Computed values

We ran GFN1-xTB (tight binding) on ordered Si0.25Ge0.75 [No. 115] and found that its mean atomic volume is 23.7 Å^3/atom.
We ran DFT (PBE) on PtPdAuIn [Pmm2] (+0.5% biaxial strain in the (001) plane) and found that its distance from Pd to its farthest first-shell neighbor is 3.048 Å and its strain perpendicular to the (001) plane is -0.531 %.
When Al3NPAs [P3m1] is calculated with DFT (PBE) (remark: without LO-TO splitting), the highest optical phonon frequency at Γ is 652 cm-1.
We ran PBE+D3(BJ) on VPBr [No. 187] and found that its ρ_calc is 5.146 g cm⁻³, its average nearest-neighbor distance is 2.448 Å, its cell parameter a is 3.163 Å, its c-axis length is 12.05 Å and its avg. NN distance at the V site (6 neighbors) is 2.448 Å.
When GaIn2P3 [No. 44] is calculated with MACE-MPA-0 (machine-learned potential), the mean atomic volume is 24.7 Å^3/atom.
We ran PET-OMAD-S+D3(BJ) (machine-learned potential) on cubic LaOF [No. 216] and found that its shear modulus (VRH average) is 161.3 GPa, its polycrystalline Young's modulus (Hill) is 387.8 GPa, its ΔE relative to R-3m is 32.33 meV atom⁻¹, its Poisson's ratio from the Hill-averaged bulk and shear moduli is 0.202, its longitudinal sound velocity v_l (polycrystalline) is 8.416 km s⁻¹ and its S-wave velocity of the polycrystalline material is 5.145 km s⁻¹.
We ran TPSS on AlYO3 [No. 160] and found that its electron effective mass is 0.48 m_e.
We ran DFT (PBE) on Al2Ga4P3Sb3 [No. 115] (uniaxial [110] strain of +1.2%) and found that its strain averaged over the two transverse directions is -0.356 %.
When BaAg2GeS4 [I-42m] (+3% biaxial strain in the (001) plane, other dimensions held) is calculated with LAK, the calculated E_g (direct) is 1.912 eV.
When rutile VO2 [No. 136] (-2% biaxial strain parallel to (001)) is calculated with DFT (PBEsol), the cell parameter a is 4.449 Å, the c-axis length is 2.851 Å, the ρ_calc is 4.881 g cm⁻³, the average nearest-neighbor distance is 1.883 Å, the shortest center-to-vertex distance in the O coordination polyhedron is 1.883 Å and the distance from O to its farthest first-shell neighbor is 1.904 Å. Experiment gives unstrained VO2 (C4 (rutile) type, P42/mnm) a = 4.55 Å. Experiment gives unstrained VO2 (tetragonal, P42/mnm) a density of 4.65 g/cm³ (theoretical density).
We ran DFT (PBEsol) on an ultrathin sheet of BiSb3Te6 (remark: doubtful: it includes the strain energy of another functional's geometry) and found that its ΔE_f is -0.09 eV/atom.
When ordered Ta0.5Nb0.5C [No. 12] (R-3m-type ordering) is calculated with r2SCAN+SOC, the density of states within about 0.4 eV of the Fermi energy is 0.309 states/eV per atom.
We ran DFT (PBEsol) on AlCuCoTi [No. 99] (uniaxial [100] strain of -0.5%) and found that its density of states within about 0.2 eV of the Fermi energy is 0.699 states/eV per atom, its ⟨v_F⟩ is 3.027 10⁵ m/s, its strain energy E_s is 0.170 meV atom⁻¹ and its uniaxial stress (+ tensile, − compressive) is -0.810 GPa.
When NiCo2Nb3Si3 [No. 156] is calculated with DFT (PBEsol) (remark: doubtful: it includes the strain energy of another functional's geometry), the ΔE_f is -0.34 eV/atom.
We ran DFT (PBE) on LaAgO3 [Pm-3m] (remark: doubtful: it includes the strain energy of another functional's geometry) and found that its ΔE_f is -1.52 eV/atom.
When ordered PbS0.25Se0.75 [No. 74] is calculated with PET-OMAD-S (machine-learned potential), the ΔE_f is -0.53 eV/atom.
When Al2NP [No. 156] (+2% (11-20) biaxial strain, out-of-plane dimension fixed) is calculated with PET-OMAD-S (machine-learned potential), the strain energy E_s is 10.40 meV atom⁻¹ and the average of the two in-plane principal stresses (tension taken as positive) is 5.264 GPa.
When CuAu-ordered GaAs0.5Sb0.5 is calculated with DFT (PBEsol), the bulk modulus K is 60 GPa.
When Tl2Te5 [No. 87] is calculated with revPBE, the calculated band gap E_g is 0.28 eV.
We ran GFN1-xTB (tight binding) on PbSi7C8 [No. 156] (remark: without LO-TO splitting) and found that its highest optical phonon frequency at Γ is 876 cm-1.
When Ti2ZrN3 [No. 71] (+1% (001) biaxial strain, out-of-plane dimension fixed) is calculated with DFT (PBEsol), the density of states within about 0.2 eV of the Fermi energy is 0.420 states/eV per atom, the strain energy E_s is 4.019 meV atom⁻¹ and the average of the two in-plane principal stresses (tension taken as positive) is 6.462 GPa.
We ran DFT-LDA on ZrCl4 [No. 13] (+3.6% shear, axes [001] and [010]) (remark: doubtful) and found that its harmonic mean of the directional hole effective masses is 1.450 m_e.
We ran WC on Zn5Sn [R32] (on the lattice of Au5Sn) and found that its density of states within about 0.2 eV of the Fermi energy is 0.383 states/eV per atom.
We ran PBEsol+D4 on lime (CaO) (remark: without LO-TO splitting) and found that its highest optical phonon frequency at Γ is 280 cm-1. Experiment gives it a highest zone-centre phonon of 295 cm⁻¹ (infrared dielectric response).